In experiments on CrPS4 (C2/m), the ordered moment is 2.8 μB (for Cr, give or take 0.1, at 3 K, by neutron diffraction, on a powder). When chromium phosphorus tetrasulfide [C2/m] is calculated with rVV10, the Voigt–Reuss–Hill shear modulus is 19.68 GPa, the aggregate Young's modulus Y (VRH) is 49.43 GPa, the maximum atom-resolved spin moment is 2.717 μB and the Poisson's ratio ν_H in the Hill approximation is 0.256.
When Cd2Hg4Se3S3 [P1] is calculated with Stillinger-Weber (force field), the Voigt–Reuss–Hill shear modulus is 25.56 GPa, the aggregate Young's modulus Y (VRH) is 67.00 GPa, the highest Γ-point phonon frequency of the simulation cell is 347.8 cm^-1, the mixing energy relative to CdHg₂Se₃ and CdHg₂S₃ in the Cc structure is 1.841 meV atom⁻¹, the Poisson's ratio ν_H in the Hill approximation is 0.311 and the longitudinal acoustic velocity (polycrystalline average) is 3.616 km s⁻¹.
When PtS2Cl2 [C2/m] is calculated with rVV10, the Voigt–Reuss–Hill shear modulus is 22.67 GPa, the aggregate Young's modulus Y (VRH) is 57.12 GPa and the Poisson's ratio ν_H in the Hill approximation is 0.260.
We ran MACE-MPA-0 (machine-learned potential) on Zr₂PtPdGa₂ [P6̄m2] and found that its Voigt–Reuss–Hill shear modulus is 50.92 GPa, its aggregate Young's modulus Y (VRH) is 135.3 GPa, its elastic stiffness coefficient c11 is 247.7 GPa, its elastic stiffness coefficient c12 is 126.7 GPa, its elastic stiffness coefficient c13 is 88.53 GPa and its elastic stiffness coefficient c33 is 145.1 GPa.
We ran PET-MAD-S 1.6 (machine-learned potential) on NbMo2WIr8Al4 [I4/mmm] and found that its Voigt–Reuss–Hill shear modulus is 139.8 GPa, its aggregate Young's modulus Y (VRH) is 345.9 GPa, its highest Γ-point phonon frequency of the simulation cell is 410.9 cm^-1, its mixing energy relative to MoWIr₄Al₂ and NbMoIr₄Al₂ in the P4/mmm structure is -1.402 meV atom⁻¹, its Poisson's ratio ν_H in the Hill approximation is 0.237 and its longitudinal acoustic velocity (polycrystalline average) is 5.145 km s⁻¹.
We ran SevenNet-0 (machine-learned potential) on NbW₃Co₃NiGe₄ [Pm] and found that its Voigt–Reuss–Hill shear modulus is 34.68 GPa, its aggregate Young's modulus Y (VRH) is 98.58 GPa, its highest Γ-point phonon frequency of the simulation cell is 271.8 cm^-1, its Poisson's ratio ν_H in the Hill approximation is 0.421, its longitudinal acoustic velocity (polycrystalline average) is 4.678 km s⁻¹ and its transverse sound velocity v_t of the polycrystalline aggregate is 1.723 km s⁻¹.
When LiB6C [Amm2] is calculated with DFT (PBEsol), the Voigt–Reuss–Hill shear modulus is 184.7 GPa, the aggregate Young's modulus Y (VRH) is 424.5 GPa, the Poisson's ratio ν_H in the Hill approximation is 0.149, the longitudinal acoustic velocity (polycrystalline average) is 13.80 km s⁻¹, the transverse sound velocity v_t of the polycrystalline aggregate is 8.860 km s⁻¹ and the Debye characteristic temperature from elastic data is 1487 K.
When SnPbTi₂O₆ [I4mm] is calculated with DFT (PBEsol), the Voigt–Reuss–Hill shear modulus is 39.95 GPa, the aggregate Young's modulus Y (VRH) is 101.3 GPa, the mixing energy relative to PbTiO₃ and SnTiO₃ in the P4mm structure is -1.182 meV atom⁻¹, the Poisson's ratio ν_H in the Hill approximation is 0.268, the longitudinal acoustic velocity (polycrystalline average) is 4.355 km s⁻¹ and the transverse sound velocity v_t of the polycrystalline aggregate is 2.452 km s⁻¹.
When Mg2Hf2Pt3 [R-3m] is calculated with MACE-MPA-0 (machine-learned potential), the Voigt–Reuss–Hill shear modulus is 40.24 GPa, the aggregate Young's modulus Y (VRH) is 107.3 GPa, the elastic stiffness coefficient c11 is 186.7 GPa, the elastic stiffness coefficient c12 is 110.7 GPa, the elastic stiffness coefficient c13 is 64.12 GPa and the elastic stiffness coefficient c33 is 142.4 GPa.
When SrAuAg₂ [R3m] is calculated with PET-OMat-S (machine-learned potential), the Voigt–Reuss–Hill shear modulus is 17.65 GPa, the aggregate Young's modulus Y (VRH) is 46.51 GPa, the elastic stiffness coefficient c11 is 92.36 GPa, the elastic stiffness coefficient c12 is 46.25 GPa, the elastic stiffness coefficient c13 is 21.21 GPa and the elastic stiffness coefficient c33 is 49.92 GPa.
When CaZrV₂O₈ [I4̄m2] is calculated with DFT (PBEsol), the Voigt–Reuss–Hill shear modulus is 53.97 GPa, the aggregate Young's modulus Y (VRH) is 143.9 GPa, the elastic stiffness coefficient c11 is 254.7 GPa, the elastic stiffness coefficient c12 is 55.28 GPa, the elastic stiffness coefficient c13 is 89.64 GPa and the elastic stiffness coefficient c33 is 341.8 GPa.
We ran DFT (PBEsol) on MgCd2S2Te [P3m1] and found that its Voigt–Reuss–Hill shear modulus is 15.47 GPa, its aggregate Young's modulus Y (VRH) is 42.08 GPa, its elastic stiffness coefficient c11 is 76.98 GPa, its elastic stiffness coefficient c12 is 38.81 GPa, its elastic stiffness coefficient c13 is 34.26 GPa and its elastic stiffness coefficient c33 is 81.53 GPa.
When RbLiCd₃O₄ [Cm] is calculated with MACE-MPA-0+D3(BJ) (machine-learned potential), the Voigt–Reuss–Hill shear modulus is 25.04 GPa, the aggregate Young's modulus Y (VRH) is 66.65 GPa, the Poisson's ratio ν_H in the Hill approximation is 0.331, the longitudinal acoustic velocity (polycrystalline average) is 4.151 km s⁻¹, the transverse sound velocity v_t of the polycrystalline aggregate is 2.087 km s⁻¹ and the Debye characteristic temperature from elastic data is 277.4 K.
When Zn₂HfO₄ [C2/m] is calculated with MACE-MPA-0 (machine-learned potential), the Voigt–Reuss–Hill shear modulus is 41.58 GPa, the aggregate Young's modulus Y (VRH) is 112.1 GPa, the Poisson's ratio ν_H in the Hill approximation is 0.348, the longitudinal acoustic velocity (polycrystalline average) is 5.154 km s⁻¹, the transverse sound velocity v_t of the polycrystalline aggregate is 2.488 km s⁻¹ and the Debye characteristic temperature from elastic data is 352.4 K.
When Zr2Au2AlGa [P-4m2] is calculated with r2SCAN meta-GGA, the Voigt–Reuss–Hill shear modulus is 57.25 GPa, the aggregate Young's modulus Y (VRH) is 149.5 GPa, the mixing energy relative to ZrAuGa and ZrAuAl in the F4̄3m structure is -0.403 meV atom⁻¹, the Poisson's ratio ν_H in the Hill approximation is 0.305, the longitudinal acoustic velocity (polycrystalline average) is 4.757 km s⁻¹ and the transverse sound velocity v_t of the polycrystalline aggregate is 2.518 km s⁻¹.
We ran PET-OMAD-S (machine-learned potential) on NbTi₂SiC₄ [P3m1] and found that its Voigt–Reuss–Hill shear modulus is 67.16 GPa, its aggregate Young's modulus Y (VRH) is 178.8 GPa, its elastic stiffness coefficient c11 is 278.3 GPa, its elastic stiffness coefficient c12 is 127.7 GPa, its elastic stiffness coefficient c13 is 122.3 GPa and its elastic stiffness coefficient c33 is 287.3 GPa.
We ran MACE-MPA-0 (machine-learned potential) on La₈Ir₃ [R3̄] and found that its Voigt–Reuss–Hill shear modulus is 9.42 GPa, its aggregate Young's modulus Y (VRH) is 25.36 GPa, its elastic stiffness coefficient c11 is 32.93 GPa, its elastic stiffness coefficient c12 is 19.35 GPa, its elastic stiffness coefficient c13 is 22.70 GPa and its elastic stiffness coefficient c33 is 68.62 GPa.
We ran SevenNet-l3i5 (machine-learned potential) on Pt₄Cu₃ [I4/mmm] and found that its Voigt–Reuss–Hill shear modulus is 62.43 GPa, its aggregate Young's modulus Y (VRH) is 170.9 GPa, its elastic stiffness coefficient c11 is 326.9 GPa, its elastic stiffness coefficient c12 is 156.4 GPa, its elastic stiffness coefficient c13 is 197.9 GPa and its elastic stiffness coefficient c33 is 222.6 GPa.
When CsUO₃Br [P2₁/m] is calculated with MACE-MPA-0 (machine-learned potential), the Voigt–Reuss–Hill shear modulus is 11.24 GPa, the aggregate Young's modulus Y (VRH) is 28.61 GPa, the highest Γ-point phonon frequency of the simulation cell is 814.2 cm^-1, the Poisson's ratio ν_H in the Hill approximation is 0.273, the longitudinal acoustic velocity (polycrystalline average) is 2.587 km s⁻¹ and the transverse sound velocity v_t of the polycrystalline aggregate is 1.445 km s⁻¹.
When Mn2Fe2Co3 [Imm2] is calculated with MACE-MPA-0 (machine-learned potential), the Voigt–Reuss–Hill shear modulus is 76.86 GPa, the aggregate Young's modulus Y (VRH) is 188.6 GPa, the Poisson's ratio ν_H in the Hill approximation is 0.227, the longitudinal acoustic velocity (polycrystalline average) is 5.044 km s⁻¹, the transverse sound velocity v_t of the polycrystalline aggregate is 2.997 km s⁻¹ and the Debye characteristic temperature from elastic data is 443.7 K.
When ZrCoBC [P4/nmm] is calculated with SevenNet-0 (machine-learned potential), the Voigt–Reuss–Hill shear modulus is 68.18 GPa, the aggregate Young's modulus Y (VRH) is 186.0 GPa, the elastic stiffness coefficient c11 is 315.4 GPa, the elastic stiffness coefficient c12 is 212.2 GPa, the elastic stiffness coefficient c13 is 159.1 GPa and the elastic stiffness coefficient c33 is 360.5 GPa.
We ran MACE-MPA-0 (machine-learned potential) on Hf₆CuTe₂ [P6̄2m] and found that its Voigt–Reuss–Hill shear modulus is 44.27 GPa, its aggregate Young's modulus Y (VRH) is 118.4 GPa, its elastic stiffness coefficient c11 is 176.7 GPa, its elastic stiffness coefficient c12 is 100.4 GPa, its elastic stiffness coefficient c13 is 98.47 GPa and its elastic stiffness coefficient c33 is 145.6 GPa.
We ran PET-OMat-S (machine-learned potential) on PtZn4Ag4 [Cm] and found that its Voigt–Reuss–Hill shear modulus is 21.67 GPa, its aggregate Young's modulus Y (VRH) is 60.23 GPa, its highest Γ-point phonon frequency of the simulation cell is 191.9 cm^-1, its Poisson's ratio ν_H in the Hill approximation is 0.389, its longitudinal acoustic velocity (polycrystalline average) is 3.439 km s⁻¹ and its transverse sound velocity v_t of the polycrystalline aggregate is 1.464 km s⁻¹.
We ran PET-OMAD-S+D3(BJ) (machine-learned potential) on Al₃BNP₃ [Cm] and found that its Voigt–Reuss–Hill shear modulus is 55.25 GPa, its aggregate Young's modulus Y (VRH) is 141.7 GPa, its Poisson's ratio ν_H in the Hill approximation is 0.282, its longitudinal acoustic velocity (polycrystalline average) is 8.159 km s⁻¹, its transverse sound velocity v_t of the polycrystalline aggregate is 4.492 km s⁻¹ and its Debye characteristic temperature from elastic data is 603.6 K.